DFT (PBEsol) gives Si7C6Ge [Cm] (at 8 GPa) an average volume per atom of 11.3 Å³/atom. Experiment gives unstrained BP (F-43m) a volume of 11.68 Å³/atom (diffraction). DFT (PBEsol) predicts that cubic BP (uniaxial strain ε = -0.5% along [111]) has an average volume per atom of 11.5 Å³/atom. DFT (PBEsol) predicts that VTi2TaSi4 [No. 25] (at 4 gigapascals) has an average volume per atom of 13.9 Å³/atom. PET-OMat-S (machine-learned potential) predicts that half-Heusler PdScSb [No. 216] has an average volume per atom of 21.6 Å³/atom. Experimentally, NbN (P63/mmc) has a volume of 10.55 Å³/atom (diffraction). PET-MAD-S 1.6 (machine-learned potential) gives anti-NiAs-type NbN an average volume per atom of 10.7 Å³/atom. DFT (r2SCAN) gives Mo2Al [I4/mmm] an average volume per atom of 15.5 Å³/atom. DFT (PBE) gives GaInAg2S4 [No. 82] (at 4 gigapascals) an average volume per atom of 22.3 Å³/atom. DFT (r2SCAN) predicts that GeC7 [P-43m] (-1% biaxial strain in the (001) plane) has an average volume per atom of 7.0 Å³/atom. DFT (PBEsol) gives cubic Laves phase TaBe2 (at 9 gigapascals) an average volume per atom of 10.8 Å³/atom. Experimentally, AlSb (F-43m) has a volume of 28.86 Å³/atom (diffraction). PBEsol+D3(BJ) gives AlSb [F-43m] an average volume per atom of 28.2 Å³/atom. PET-OMAD-S (machine-learned potential) gives ZrHf [No. 187] (at 6 gigapascals) an average volume per atom of 20.8 Å³/atom. When unstrained GeFe2O4 (Fd-3m) is measured, the volume is 10.63 Å³/atom (diffraction). CHGNet 0.3.0 (machine-learned potential) gives spinel GeFe2O4 (uniaxial strain ε = -1.6% along [111]) an average volume per atom of 11.0 Å³/atom. DFT (PBE) predicts that LiNbO3-type SnZnO3 [No. 161] has an average volume per atom of 12.0 Å³/atom. DFT (LDA) gives Ta3HfSi4 [No. 6] an average volume per atom of 15.2 Å³/atom. PET-OMat-S (machine-learned potential) predicts that Zn2Sn3O8 [C2/m] has an average volume per atom of 13.0 Å³/atom. DFT (PBE) gives Ti3MoN2 [Imm2] an average volume per atom of 12.6 Å³/atom.